Computed values

Crystal & Space group & System & measured & Theory & Remark & Result \\
\hline
InMnVF$_{6}$ & P312, no. 149 & neutral fluorine vacancy (Vac$_\text{F}$), 27-atom cell & - & r2SCAN+rVV10 & - & total spin magnetic moment of the cell 22 Bohr magnetons; highest spin magnetic moment among all atomic sites 4.404 Bohr magnetons \\
TaMoS$_{2}$Se$_{2}$ & P2/m, no. 10 & two-dimensional (2D) nanosheet, 1 layer & - & EV93 & doubtful & electron work function 5.45 eV \\
Cu2Sb-type MnAlGe & P4/nmm, no. 129 & - & ordered moment 1.4 μB (powder, for Mn, neutron diffraction) & DFT (LDA) & - & density of electronic states g(E) within roughly 0.4 eV on either side of the Fermi level 0.463 states/eV per atom; spin polarization P close to the Fermi level 3.61 %; highest spin magnetic moment among all atomic sites 2.418 Bohr magnetons \\
VRu$_{3}$Si$_{2}$ & P4/mmm, no. 123 & neutral ruthenium vacancy (Vac$_\text{Ru}$) (14-fold site), 24-atom cell, from the pure elements & - & DFT-r2SCAN & - & formation enthalpy 2.27 eV \\